How well do first-principles methods describe C12H14BiBr5N2 (P21/c)?

Volume
- measured: 14.25 Å³/atom (293 K, diffraction)
- calculated, r2SCAN+rVV10: 13.83 Å³/atom